DFT results

## orthorhombic TiTa (space group Cmmm, #65)
DFT-PBEsol results
volume: 17.0 Å³ per atom

## Ba2VCrO6 (space group P4/mmm)
CHGNet 0.3.0 (machine-learned potential) results
volume: 12.9 Å³ per atom

## hexagonal SiC (space group P-6m2, #187)
PET-OMat-S (machine-learned potential) results
volume: 9.1 Å³ per atom
measured: SiC (R3m): volume 10.35 Å³/atom (diffraction)

## cubic RuAl₂Co (space group Fm-3m, #225), at 15 gigapascals
PET-OMat-S (machine-learned potential) results
volume: 11.8 Å³ per atom

## cubic ZnO (space group F-43m, #216)
PBE+D3(BJ) results
volume: 12.1 Å³ per atom
measured: ZnO (P63mc): volume 11.90 Å³/atom (298 K, diffraction)

## trigonal SnSi₅C₆ (space group P3m1, #156), -1.5% biaxial strain parallel to (10-10)
DFT-r2SCAN results
volume: 11.0 Å³ per atom

## m-ZrO₂
PET-MAD-S 1.6+D3(BJ) (machine-learned potential) results
volume: 11.7 Å³ per atom
measured: volume 11.73 Å³/atom (298 K, diffraction)

## rhombohedral ordered CdS₀.₈Te₀.₂ (space group R3m, #160), -0.75% uniaxial deformation along [0001]
Stillinger-Weber (force field) results
volume: 26.4 Å³ per atom

## orthorhombic ordered Sn₀.₁₂₅Si₀.₈₇₅ (space group Amm2, #38)
RPBE results
volume: 22.6 Å³ per atom

## rhombohedral B₆P (space group R-3m, #166), at 6 gigapascals
AM05 results
volume: 8.4 Å³ per atom

## monoclinic ordered InTe₀.₃₇₅Se₀.₃₇₅S₀.₂₅ (space group Pm, #6), +1% biaxial strain parallel to (001)
r²SCAN+D3(BJ) results
volume: 31.5 Å³ per atom

## SrCdBiF (space group P4/nmm)
DFT (LDA) results
volume: 22.4 Å³ per atom

## cubic MgIn (space group Pm-3m, #221)
DFT-r2SCAN results
volume: 22.8 Å³ per atom
measured: MgIn (P4/mmm): volume 23.03 Å³/atom (diffraction)

## rhombohedral YInTeSe (space group R3m, #160)
DFT (LDA) results
volume: 28.6 Å³ per atom

## monoclinic Co₂PtNiSi₄ (space group Pm, #6), +2.4% uniaxial deformation along [010]
GFN1-xTB (tight binding) results
remark: doubtful: it relaxed to a cell whose proportions differ from the given one's by over 8%
volume: 13.8 Å³ per atom

## tetragonal In₂PN (space group P-4m2, #115)
DFT-PBE results
volume: 20.8 Å³ per atom

## tetragonal WP₂ (space group I4/mmm, #139)
PBE+D3(BJ) results
volume: 13.3 Å³ per atom
measured: WP2 (Cmc21): volume 14.64 Å³/atom (diffraction)

## cubic Cs₂RbAgF₆ (space group Fm-3m, #225)
WC results
volume: 20.5 Å³ per atom

## rhombohedral ordered In₀.₅Ga₀.₅N (space group R3m, #160)
PET-OMat-S (machine-learned potential) results
volume: 13.9 Å³ per atom

## orthorhombic Y₃BiO₄Se₂ (space group Amm2, #38), +0.5% biaxial strain parallel to (010)
PET-MAD-S 1.6 (machine-learned potential) results
volume: 18.0 Å³ per atom

## trigonal Mg₂SiO₄ (space group P-3m1, #164)
rigid-ion Morse (force field) results
volume: 10.9 Å³ per atom
measured: Mg2SiO4 (Pnma): volume 10.37 Å³/atom (295 K, diffraction)

## RbAg4In6 (space group P-6m2), at 4 GPa
DFT-r2SCAN results
volume: 22.7 Å³ per atom

## GeSi5 (space group C2/m), +2% uniaxial strain along [010]
Tersoff (force field) results
volume: 20.6 Å³ per atom

## trigonal Ni₄Cu₃Sn₇ (space group P3m1, #156)
DFT-PBEsol results
volume: 19.4 Å³ per atom